Computed values

1. ordered In$_{0.2}$Ga$_{0.8}$N [Cm, monoclinic], at a pressure of 1.5 GPa: GFN1-xTB (tight binding) atomic volume 13.4 Å³ per atom
2. C$_{14}$H$_{14}$N$_{4}$O$_{6}$ [P$\bar{1}$, triclinic], -2.4% [010] uniaxial strain: r2SCAN+D3(BJ) electron effective mass m* 4.23 m₀
3. SrRuO$_{3}$ [I4/mcm, tetragonal]: GGA-PBEsol magnetic moment per atom 0.33 μB/atom; vs measured: SrRuO3 (Pnma): saturation moment per atom 0.32 μB
4. AcCd$_{2}$BiO$_{6}$ [R3, rhombohedral], ordered, space group R3, 40% unlike pairs: MACE-MPA-0 (machine-learned potential) total energy with respect to the R3 configuration with 71% unlike-atom pairs 34.97 meV atom⁻¹
5. Zr$_{5}$In$_{2}$C$_{3}$ [R$\bar{3}$m, rhombohedral]: r²SCAN atomic volume 17.4 Å³ per atom
6. NaBiHf$_{2}$O$_{6}$ [C2/m, monoclinic], constrained to the NaBiTi$_{2}$O$_{6}$ lattice: mBJ calculated band gap E$_{g}$ 4.14 eV
7. FeCo$_{2}$B$_{4}$ [Immm, orthorhombic]: r²SCAN ΔH$_{f}$ -0.17 eV per atom
8. La6O6SeS2 [P-31m]: GGA-PBEsol ΔH$_{f}$ -3.22 eV per atom
9. Ta$_{4}$FeIr$_{3}$ [I4/mmm, tetragonal], constrained to the Hf$_{4}$FeIr$_{3}$ lattice: GGA-PBEsol density of states N(E) averaged over approximately E$_{F}$ ± 0.2 eV 0.961 states/eV per atom, spin polarization P close to the Fermi level 2.85 %, largest on-site spin moment 2.029 μB
10. BaIn$_{2}$O$_{4}$ [R$\bar{3}$m, rhombohedral], strained +3.6% in shear between [1$\bar{1}$00] and [11$\bar{2}$0]: HSE06+D3 calculated band gap E$_{g}$ 2.39 eV; vs measured: unstrained BaIn2O4 (monoclinic, P21/c): band gap 2.8 eV (powder, diffuse reflectance)
11. cubic V$_{4}$GaS$_{8}$, -1.5% biaxial strain parallel to (001): PET-OMAD-S (machine-learned potential) atomic volume 16.3 Å³ per atom; vs measured: unstrained V4GaS8 (F-43m): volume 17.34 Å³/atom (diffraction)
12. LiNiO6I [P312]: r²SCAN calculated smallest direct gap 1.647 eV